Calculated properties

With r2SCAN, we obtain for Pb$_{3}$Ge$_{5}$ (Pm) a heat of formation of 0.25 eV/atom.
With PBEsol, we obtain for AlGaAs$_{2}$ (Cm) a volume per atom of 22.8 Å3/atom.
With PBEsol, we obtain for Cd$_{3}$MgZn$_{2}$O$_{6}$ (P31m) a bulk elastic modulus of 113 GPa.
Calculations on Li$_{2}$YTe$_{2}$F (Cmmm) with PBEsol yield a volume per atom of 26.1 Å3/atom.
Calculations on GaAl$_{3}$N$_{4}$ (Cm) (-0.5% (001) biaxial strain) with HSE06@PBE yield a calculated direct band gap of 4.911 eV. When Al0.75Ga0.25N (alloy, wurtzite, P63mc) is measured, the band gap is 5.25 eV (film, 300 K, deep-UV photoluminescence).
With PET-OMat-S (machine-learned potential), we obtain for Cd$_{4}$S$_{3}$Te (Amm2) (+3% equibiaxial strain in (010), other strain components zero) an energy relative to the unstrained structure of 15.70 meV atom⁻¹ and a mean in-plane normal stress in the tension-positive convention of 2.776 GPa.
With SCAN, we obtain for CsNaMnH6 (F-43m) a calculated band-gap energy of 3.36 eV.
With PBE, we obtain for MgTe$_{3}$ (P$\bar{4}$2$_{1}$m) a calculated direct band gap of 0.785 eV.
Calculations on TiO$_{2}$ (P4$_{2}$/nmc) with PET-OMAD-S (machine-learned potential) yield a wavenumber of the lowest-lying optical phonon at the Brillouin zone centre (negative if imaginary) of -94.70 cm^-1.
With r2SCAN, we obtain for Ge$_{5}$Si$_{7}$ (P3m1) a heat of formation of 0.03 eV/atom.
With SevenNet-l3i5 (machine-learned potential), we obtain for ordered K0.5Li0.5HO (Pm) (-3% biaxial strain in the (100) plane, other dimensions held) an energy relative to the unstrained structure of 4.640 meV atom⁻¹ and a mean in-plane normal stress in the tension-positive convention of -2.032 GPa.
With LDA, we obtain for CuAu-ordered InGaP$_{2}$ (P$\bar{4}$m2) an effective mass of electrons of 0.08 m_e. Experimentally, InGaP2 (alloy, F-43m) has an electron mass of 0.092 m_e (film, optically detected cyclotron resonance).
With r2SCAN, we obtain for SrO (P6$_{3}$/mmc) a calculated band-gap energy of 3.55 eV. Experiment gives SrO (rock-salt, Fm-3m) a band gap of 5.9 eV.
Calculations on ThIr5 (P6/mmm) with r2SCAN (remark: without LO-TO splitting) yield an ω$_{max}$(Γ) of 209 cm^-1.
Calculations on LiBaBi (P$\bar{6}$2m) (ε_[0001] = +1%, uniaxial) with PBE+D3(BJ) yield a calculated direct band gap of 0.521 eV.
Calculations on CdZnS$_{2}$ (P$\bar{4}$m2) with r2SCAN yield a volume per atom of 22.3 Å3/atom.
With PBE, we obtain for Ga$_{2}$O$_{3}$ (Ia$\bar{3}$) (at 5 GPa) a volume per atom of 10.2 Å3/atom. In the lab, Ga2O3 (C2/m) at ambient pressure shows a volume of 10.44 Å³/atom (273 K, diffraction).
Calculations on cubic BaTiO$_{3}$ (Pm$\bar{3}$m) (ε_[001] = +1%, uniaxial) with PBE yield a crystallographic density D$_{x}$ of 5.901 g/cm^3, a nearest-neighbor distance averaged over all atoms of 2.180 Å, a minimum first-shell coordination distance d$_{min}$ of O of 2.008 Å, a longest O bond length in the first coordination shell of 2.034 Å and a mean ε$_{trans}$ of -0.255 %. In experiments on unstrained BaTiO3 (cubic, Pm-3m), the density is 6.02 g/cm³.
With SevenNet-0 (machine-learned potential), we obtain for Ba4PbO5 (I4/mmm) a second-order elastic constant C$_{44}$ of 30.16 GPa.
With PET-OMAD-S (machine-learned potential), we obtain for CaInAs (P$\bar{6}$2m) a heat of formation of -0.61 eV/atom.
With PBE, we obtain for Ta$_{2}$O$_{5}$ (Cmmm) (remark: doubtful) an effective mass of electrons of 0.40 m_e.
Calculations on 3R-WS$_{2}$ (-1.5% (0001) biaxial strain) with HSE06@PBE yield a calculated band-gap energy of 1.39 eV. Measurements on unstrained WS2 (3R, R3m) find an optical gap of 2.07 eV.
With rigid-ion Morse (force field), we obtain for ZnSiO$_{3}$ (R32) (ε_[0001] = -1%, uniaxial) a volume per atom of 8.9 Å3/atom. Experimentally, unstrained ZnSiO3 (C2/c) has a volume of 11.05 Å³/atom (diffraction).
Calculations on Pt5NiSi3 (Amm2) (-3% biaxial strain in the (001) plane) with PBE yield a density of states within about 0.2 eV of the Fermi energy of 0.222 states/eV per atom.
With PBE, we obtain for α-TeVO$_{4}$ (P2$_{1}$/c) (uniaxial [100] strain of +4.5%, laterally clamped) a largest local magnetic moment (spin contribution) of 0.994 μB, an energy relative to the unstrained structure of 6.785 meV atom⁻¹ and a uniaxial tensile stress (negative in compression) of 3.870 GPa.
With PBE+U, we obtain for Eu$_{3}$Ir$_{4}$Pb$_{4}$ (I$\bar{4}$3m) a heat of formation of -0.17 eV/atom.
Calculations on TaSi$_{3}$C$_{4}$ (P3m1) with r2SCAN+rVV10 (remark: doubtful: it includes the strain energy of another functional's geometry) yield a heat of formation of -0.21 eV/atom.
With GFN1-xTB (tight binding), we obtain for WMo$_{4}$S$_{10}$ (Cm) (+3% equibiaxial strain in (100), other strain components zero) a harmonic mean of the directional hole effective masses of 0.946 m_e, an energy relative to the unstrained structure of 15.31 meV atom⁻¹ and a mean in-plane normal stress in the tension-positive convention of 4.402 GPa.
Calculations on Mg$_{2}$SnGeN$_{4}$ (Pc) (+2% (001) biaxial strain) with PBE yield a harmonic mean of the directional hole effective masses of 0.598 m_e.
Calculations on WNi$_{2}$Al (Fm$\bar{3}$m) (at 12 GPa) with PBEsol yield a volume per atom of 11.9 Å3/atom.
With r2SCAN0, we obtain for AlN (F-43m) a calculated direct band gap of 6.688 eV. When AlN (F-43m) is measured, the smallest direct gap is 5.93 eV (film, spectroscopic ellipsometry).
Calculations on bcc Ta with WC yield a second-order elastic constant C$_{44}$ of 72.30 GPa, a ν$_{VRH}$ of 0.358, a longitudinal wave speed c$_{L}$ in a polycrystal of 4.158 km/s, an aggregate shear-wave velocity V$_{S}$ of 1.956 km/s and a Debye temperature from elastic constants of 251.1 K. In the lab, it shows a C44 of 82.6 GPa (single crystal), a Poisson's ratio of 0.342 (bcc, 298 K), a longitudinal speed of sound of 4159 m/s (293 K), a transverse speed of sound of 2 km/s (293 K) and a Debye temperature of 240 K (bcc).